Compound & Space group & System & Method & Remark & Result & experimental value \\
\hline
scandium thiophosphate & C2/c, monoclinic & - & diffusion Monte Carlo on cohesion (with LDA's fixed nodes, against r2SCAN+rVV10) & - & cohesive energy correction ΔE_coh from diffusion quantum Monte Carlo -0.22 eV per atom & - \\
FeAl2Si2 & C2/m, monoclinic & - & DFT (r2SCAN) & - & shear modulus of elasticity 64 GPa; elastic modulus 163 GPa & - \\
YC3N5 & Cm, monoclinic & - & r2SCAN+rVV10 & - & net spin moment 0.0 μ_B/atom & - \\
Ge2Te & P-3m1, trigonal & - & r2SCAN+rVV10 & - & ρ 5.51 g/cc; ΔE vs. competing phases 126 meV per atom; cohesive energy (E_coh) 3.46 eV per atom; Fermi-level density of states 0.40 per eV per atom & - \\
Fe21Ti9O40 & P1 & - & r2SCAN+U & - & net spin moment 0.9 μ_B/atom & - \\
dicalcium silicate & Pna21, orthorhombic & - & DFT (r2SCAN) & - & ρ 3.17 g/cc; ΔE vs. competing phases 21 meV per atom; cohesive energy (E_coh) 6.19 eV per atom & density = 3.14 g/cm³ (α'L) \\
BaCr2RuO6 & P312, trigonal & - & r2SCAN+U & - & volume per atom 13 Å³ per atom & - \\
Hf2Mo & C2/m, monoclinic & - & DFT (r2SCAN) & - & computed energy gap 0.0 eV & - \\
FeGa3O6 & P-6m2 & - & r2SCAN+rVV10 & - & maximum local magnetic moment 3.52 μ_B; volume magnetization μ0M 0.00 T; energy by which FM order is favored over the best competing order -428 meV per magnetic atom & - \\
Mn5PdPt4 & C2/m, monoclinic & (110) surface plane & DFT (r2SCAN) & - & vacuum work function 4.4 eV & - \\
Os3ReO8 & Immm, orthorhombic & - & DFT (r2SCAN) & - & ρ 11.32 g/cc; cohesive energy (E_coh) 5.70 eV per atom; Fermi-level density of states 0.30 per eV per atom & - \\
Na6Mn2AlO3F7 & P3m1, trigonal & - & r2SCAN+U & - & computed energy gap 2.6 eV & - \\
CuZnCoFeS4 & I-4, tetragonal & - & r2SCAN+rVV10 & - & computed Eg^dir 0.82 eV & - \\
Zn2AuInO4 & R-3m & - & DFT (r2SCAN) & the crystal is unstable & decomposition energy for Zn(s) release 2.89 eV per Zn atom & - \\
Ti2Ni9Si & R-3m, rhombohedral & (02-21) surface plane, no spin & DFT (r2SCAN) & - & E_surf 2.4 J m-2 & - \\
Rh3V2O10 & P21/c, monoclinic & - & DFT (r2SCAN) & - & ρ 6.23 g/cc; cohesive energy (E_coh) 5.25 eV per atom; Fermi-level density of states 0.338 per eV per atom & - \\
Co3Si & I4/mcm & - & DFT (r2SCAN) & the magnetic order is undecided & maximum local magnetic moment 1.56 μ_B; volume magnetization μ0M 0.26 T; abs((N_↑ − N_↓)/(N_↑ + N_↓)) at EF 46 %; energy by which FM order is favored over the best competing order -4 meV per magnetic atom & - \\
AlSeF7 & P1, triclinic & - & hybrid DFT (HSE06) & - & computed energy gap 7.1 eV & - \\
zincblende mercury selenide & F-43m, cubic & - & r2SCAN+rVV10 & - & formation energy -0.2 eV per atom & formation enthalpy = -60 kJ/mol (α, 298.15 K, third-law evaluation, gas flow vapour pressure) \\
ZnGaMoO4 & R3m, rhombohedral & - & r2SCAN+U & - & shear modulus of elasticity 59 GPa; elastic modulus 159 GPa & - \\
SrTh2H6 & Immm & - & DFT (r2SCAN) & - & volume per atom 14 Å³ per atom & - \\
V2O5 & P4/nmm & - & r2SCAN+rVV10 & - & volume per atom 13 Å³ per atom & V2O5 (Pmmn): volume = 12.80 Å³/atom (292 K, diffraction) \\
ThFe2SiC & Cmcm, orthorhombic & - & DFT (r2SCAN) & - & volume per atom 15 Å³ per atom & - \\
Mn4OsIr2Ga & I-4m2, tetragonal & (114) surface plane & DFT (r2SCAN) & - & E_surf 1.8 J m-2 & - \\